{"compound": "W2CoB2", "space_group": "Immm", "method": "PBEsol", "formation energy [eV per atom]": -0.53}
{"compound": "CoNiPd", "space_group": "P3m1", "system": "(11-20) surface plane, thickness t = 5.2 Å", "method": "r2SCAN", "remark": "doubtful: it includes the strain energy of another functional's geometry", "surface energy [J/m²]": 1.91}
{"compound": "Al2AsSb", "space_group": "R3m", "system": "neutral Al-on-As antisite, 28-atom cell, from the pure elements", "method": "PBE", "formation energy [eV]": 2.95}
{"compound": "K", "system": "(0001) film, about 8 Å thick, with Cs for the outermost K", "method": "r2SCAN+D3(BJ)", "density of states within about 0.2 eV of the Fermi level [states/eV per atom]": 1.226}
{"compound": "AsB2Sb", "space_group": "R3m", "system": "(11-20) surface plane, thickness t = 8.9 Å", "method": "HSE06", "ionization energy [eV]": 5.27}
{"compound": "Pb7S6Se", "space_group": "C2/m", "system": "(100) surface, 8.6 Å film", "method": "r2SCAN", "ionization energy [eV]": 4.78}
{"compound": "In4Se3S", "space_group": "C2/m", "method": "revPBE+D3", "electron effective mass [electron masses]": 0.11}
{"compound": "O4TiV", "space_group": "P-421m", "system": "(100) surface plane, thickness t = 9.1 Å", "method": "PBEsol", "remark": "doubtful", "density of states within about 0.2 eV of the Fermi level [states/eV per atom]": 0.228, "spin polarisation near the Fermi level [%]": 97.35}
{"compound": "1T-TiSe2", "space_group": "P-3m1", "system": "sheet, 4 layers", "method": "LDA", "work function [eV]": 5.63}
{"compound": "Si4TaTi", "space_group": "Amm2", "system": "(010) surface plane, thickness t = 3.5 Å", "method": "PBEsol", "density of states within about 0.2 eV of the Fermi level [states/eV per atom]": 0.974}
{"compound": "wurtzite CdS", "space_group": "P63mc", "method": "HSE06", "theoretical widest gap near the Fermi level [eV]": 2.275, "theoretical gap between filled and empty levels [eV]": 2.275, "observed": "band gap 2.42 eV (bulk)"}
{"compound": "CoGeRuSi", "space_group": "P21", "system": "(001) surface plane, thickness t = 4.7 Å", "method": "PBEsol", "surface energy [J/m²]": 2.05}
{"compound": "ordered MoVSe0.5Te3.5", "space_group": "P3m1", "system": "v_Mo⁰ (site 1 of 2), 36-atom supercell, elemental reference states", "method": "MACE-MPA-0 (machine-learned potential)", "remark": "doubtful: it includes the strain energy of another functional's geometry", "formation energy [eV]": 2.04}
{"compound": "Hf2N6NbZr3", "space_group": "P3m1", "system": "Ta_Zr (site 3 of 3), 11.1% Ta doping", "method": "PBEsol", "density of states within about 0.4 eV of the Fermi level [states/eV per atom]": 0.282}
{"compound": "periclase (MgO)", "method": "PBE+D4", "theoretical band gap [eV]": 4.45, "observed": "band gap 7.8 eV"}
{"compound": "Co2Rh", "space_group": "P-3m1", "system": "(11-20) surface plane, thickness t = 6.5 Å", "method": "PET-OMat-S (machine-learned potential)", "surface energy [J/m²]": 2.32}
{"compound": "CoPdSi2", "space_group": "P21", "method": "PET-OMat-S (machine-learned potential)", "volume [Å³ per atom]": 12.6}
{"compound": "Ge5Sn", "space_group": "P3m1", "system": "(11-20) surface plane, 4.2 Å film with H-terminated surfaces", "method": "PBE+D3", "ionization energy [eV]": 5.03}
{"compound": "SZn", "space_group": "P42/mnm", "system": "H_i⁰, supercell size: 32 atoms, chemical potential limit: S-rich", "method": "revPBE", "remark": "doubtful: it includes the strain energy of another functional's geometry", "formation energy [eV]": 2.27}
{"compound": "Na2SbNbO6", "space_group": "Fm-3m", "method": "SevenNet-0 (machine-learned potential)", "bulk modulus [GPa]": 168}
{"compound": "Fe2Ni9Pt", "space_group": "P-3m1", "method": "EAM (force field)", "shear modulus (Hill average) [GPa]": 72.82, "Young's modulus (Hill average) [GPa]": 192.7, "elastic constant C11 [GPa]": 312.6, "elastic constant C12 [GPa]": 132.6, "elastic constant C13 [GPa]": 103.5, "elastic constant C33 [GPa]": 332.5}
{"compound": "C2SiTi", "space_group": "P1", "system": "V_Si⁰ (site 2 of 4), 48-atom supercell", "method": "r2SCAN", "mean outward shift of the defect site's first shell of neighbours [Å]": 1.280, "largest shift of a host atom [Å]": 1.696}
{"compound": "ordered Mg0.25Cd0.5Zn0.25Te", "space_group": "Cm", "system": "(010) surface plane, thickness t = 11.5 Å", "method": "PBE", "electron affinity [eV]": 3.81}
{"compound": "AsBeNa", "space_group": "P63/mmc", "system": "(11-20) surface plane, thickness t = 5.7 Å", "method": "PBEsol", "surface energy [J/m²]": 0.95}